Cl₆CsKNaY in F4̄3m was studied in PET-OMAD-S (machine-learned potential), where its lowest optical phonon at the zone centre (negative if imaginary) equals -51.66 cm⁻¹. GdO2 in Fm-3m was studied in MVS, where its density of states within about 0.2 eV of the Fermi level equals 0.708 states/eV per atom, its mean Fermi velocity equals 2.720 10⁵ m/s, its spin polarisation near the Fermi level equals 100 % and its largest spin moment on one atom equals 6.663 μB. Within r2SCAN meta-GGA, In₂TaZn in P4/mmm is found to have a density of states within about 0.2 eV of the Fermi level of 0.603 states/eV per atom and a mean Fermi velocity of 5.292 10⁵ m/s. FeMoV₆ in Pm3̄ was studied in DFT (PBEsol), where its formation energy equals -0.05 eV per atom. HgMg₂Te₄Zn in Pmm2 was studied in MS1, where its formation energy equals -0.64 eV per atom. Within r2SCAN meta-GGA, PbSnSe2 in Amm2 (+2% uniaxial strain along [010]) is found to have a calculated band gap of 0.72 eV. AlCTi₂ in Cmmm was studied in DFT (PBEsol), where its formation energy equals -0.26 eV per atom. Within r2SCAN meta-GGA, Ag2FeCuP2O8 in P-4 (on the lattice of Ag2FeCuAs2O8) is found to have a magnetic moment of 0.36 μB per atom. HgMg₂S₄Zn in Cm ((010)-plane biaxial strain: +3%) was studied in DFT-LDA, where its median energy of the optical transitions equals 5.660 eV, its energy relative to the unstrained cell equals 12.74 meV/atom and its mean in-plane stress, positive in tension equals 3.208 GPa. Within rVV10, CClP in I4mm is found to have an elastic constant C11 of 5.25 GPa, an elastic constant C12 of 7.27 GPa, an elastic constant C13 of 2.27 GPa, an elastic constant C33 of 18.09 GPa and an elastic constant C44 of -1.84 GPa. Ag₃F₇Re in Cm was studied in HSE06 hybrid DFT, where its largest spin moment on one atom equals 1.767 μB. Within r2SCAN meta-GGA, HfN₂Zr₂ in Immm is found to have a density of states within about 0.2 eV of the Fermi level of 0.454 states/eV per atom, a shear modulus (Hill average) of 102.8 GPa, a Young's modulus (Hill average) of 263.4 GPa, a Poisson's ratio (Hill average) of 0.280, a longitudinal speed of sound in a polycrystal of 6.131 km/s and a transverse speed of sound in a polycrystal of 3.387 km/s. Within TM, As₄Ta₃W in Cc is found to have a calculated band gap of 0.00 eV. Co5CuP in P4/mmm was studied in PBEsol+DMFT, where its largest lasting moment of a d shell in the paramagnet equals 1.565 μB and its largest instantaneous moment of a d shell equals 1.841 μB. MgZnSiAl2 in I4mm (+3% uniaxial strain along [110], other dimensions held) was studied in r2SCAN+D4, where its density of states within about 0.2 eV of the Fermi level equals 0.301 states/eV per atom, its energy relative to the unstrained cell equals 5.187 meV/atom and its uniaxial stress, positive in tension equals 3.122 GPa. SnTa₂W₃ in Cmmm was studied in PET-OMat-S (machine-learned potential), where its shear modulus (Hill average) equals 57.75 GPa, its Young's modulus (Hill average) equals 159.5 GPa, its Poisson's ratio (Hill average) equals 0.381, its longitudinal speed of sound in a polycrystal equals 4.283 km/s, its transverse speed of sound in a polycrystal equals 1.880 km/s and its elastic Debye temperature equals 243.5 K. AlC₄Cs₂InO₁₂ in P1̄ (using the Cs₂AlGaC₄O₁₂ cell parameters) was studied in DFT (PBEsol) (remark: doubtful), where its electron effective mass equals 1.53 electron masses. Within r2SCAN+rVV10, a two-dimensional crystal of S₂Se₂SnZr (strained +1% along both in-plane axes) (remark: doubtful) is found to have an electron affinity of 6.30 eV. Experimentally, unstrained Na2FeC5N6H4O3 (Pnnm) has a highest zone-centre phonon of 3630 cm⁻¹ (FTIR). Within DFT (PBEsol), Na2FeC5N6H4O3 in Pnnm (-2% biaxial strain in the (001) plane) (remark: without LO-TO splitting) is found to have a highest zone-center phonon of 3666 cm⁻¹. LiRbSe in P4/nmm (-2.4% uniaxial strain parallel to [100]) was studied in PBE0@PBE, where its calculated band gap equals 4.08 eV. AlB2-type CrB2 in P6/mmm (+2% biaxial strain in the (0001) plane) was studied in HSEsol (remark: doubtful), where its energy relative to the unstrained cell equals 14.17 meV/atom and its mean in-plane stress, positive in tension equals 13.82 GPa. BaCrS₂ in P4/nmm (90° spiral magnetic order) was studied in HSE06 hybrid DFT, where its magnetic moment equals 0.00 μB per atom. Within r2SCAN meta-GGA, AgAl₂Cu₂Ir₃ in Pmmm is found to have a volume of 13.5 Å³ per atom. AgCu₅Ni in R3m was studied in SevenNet-l3i5 (machine-learned potential), where its bulk modulus equals 135 GPa.